hcp Nb in P63/mmc; WC; mean atomic volume: 18.0 Å³/atom [expt.: Nb (Im-3m): volume 18.07 Å³/atom (diffraction)]
TaMo5N6 in C2/m; PET-OMat-S (machine-learned potential); mean atomic volume: 10.2 Å³/atom
wurtzite GaP in P63mc; WC; mean atomic volume: 20.5 Å³/atom [expt.: GaP (F-43m): volume 20.24 Å³/atom (diffraction)]
Ni3Fe in Pmmn; PET-OMat-S (machine-learned potential); mean atomic volume: 11.0 Å³/atom [expt.: Ni3Fe (Pm-3m): volume 11.14 Å³/atom (diffraction)]
beta-tridymite SiO2 in P6_3/mmc, under 4 GPa pressure; PBE; mean atomic volume: 16.9 Å³/atom [expt.: SiO2 (P63/mmc) at ambient pressure: volume 15.23 Å³/atom (diffraction)]
Ga2AlBN4 in P3m1, under 2 GPa pressure; PBEsol; mean atomic volume: 9.7 Å³/atom
FePtPdNi in Pmmm, under 16 GPa pressure; PET-OMat-S (machine-learned potential); mean atomic volume: 12.5 Å³/atom
B2NP in R3m, +2.4% uniaxial strain along [0001]; GFN1-xTB (tight binding); mean atomic volume: 9.1 Å³/atom
GaSn2 in Fm-3m; PBE; mean atomic volume: 28.2 Å³/atom
NdS in Fm-3m; SCAN; mean atomic volume: 23.8 Å³/atom [expt.: volume 23.16 Å³/atom (diffraction)]
MgSnSiO5 in Amm2; PET-MAD-S 1.6 (machine-learned potential); mean atomic volume: 11.1 Å³/atom
SrAl2ZrO6 in P4/mmm; revTPSS; mean atomic volume: 10.1 Å³/atom
InBGe in P6_3/mmc; PBEsol; mean atomic volume: 18.0 Å³/atom
beta-BiTaO4, under 5 GPa pressure; PBEsol; mean atomic volume: 12.9 Å³/atom [expt.: BiTaO4 (Pnna) at ambient pressure: volume 13.72 Å³/atom (diffraction)]
FeSe in P4/nmm; rev-vdW-DF2 (remark: doubtful); mean atomic volume: 18.1 Å³/atom [expt.: volume 19.65 Å³/atom (293 K, diffraction)]
Fe4CoPt3 in I4/mmm; EAM (force field); mean atomic volume: 12.4 Å³/atom
K2TeCl6 in Fm-3m; MACE-MPA-0 (machine-learned potential); mean atomic volume: 31.4 Å³/atom [expt.: volume 28.96 Å³/atom (diffraction)]
Bi2FeAlO6 in P4/mmm; PBEsol; mean atomic volume: 10.7 Å³/atom
Mg2CdZn2O5 in R3m, R3m chemical order, 30% hetero-pairs; PBE; mean atomic volume: 13.2 Å³/atom
PbSnO2 in P4mm, uniaxial strain ∥ [110]: +0.5%; rev-vdW-DF2; mean atomic volume: 19.0 Å³/atom
Zn2TeSe in P-4m2, +0.5% equibiaxial strain in (100); PET-MAD-S 1.6 (machine-learned potential); mean atomic volume: 25.7 Å³/atom
zinc-blende CdTe in F-43m, uniaxial strain ∥ [001]: -0.5%; r²SCAN; mean atomic volume: 35.2 Å³/atom [expt.: unstrained CdTe (F-43m): volume 34.01 Å³/atom (diffraction)]
NiSi2 in P-3m1; PBE; mean atomic volume: 12.8 Å³/atom [expt.: NiSi2 (Fm-3m): volume 13.17 Å³/atom (diffraction)]
BiP in F-43m; r²SCAN; mean atomic volume: 33.9 Å³/atom
ScInGaAlO6 in R3, +3% equibiaxial strain in (0001); MACE-MPA-0 (machine-learned potential); mean atomic volume: 11.3 Å³/atom
MoReSSe3 in P3m1, under 1 GPa pressure; LDA; mean atomic volume: 18.4 Å³/atom
MgZrN2 in R-3m; PET-OMat-S+D3(BJ) (machine-learned potential); mean atomic volume: 11.3 Å³/atom
SnO2 in P6_222; PET-OMat-S (machine-learned potential); mean atomic volume: 23.1 Å³/atom [expt.: SnO2 (P42/mnm): volume 11.92 Å³/atom (diffraction)]
IrCuAl2 in P4/mmm, under 2 GPa pressure; PET-MAD-S 1.6 (machine-learned potential); mean atomic volume: 13.1 Å³/atom
SiGa in P6_3mc, under 2 GPa pressure; LDA; mean atomic volume: 20.2 Å³/atom
wurtzite AlSb in P6_3mc; TPSS; mean atomic volume: 29.9 Å³/atom [expt.: AlSb (F-43m): volume 28.86 Å³/atom (diffraction)]
ZrTiSi4 in C2/m; PBEsol; mean atomic volume: 15.1 Å³/atom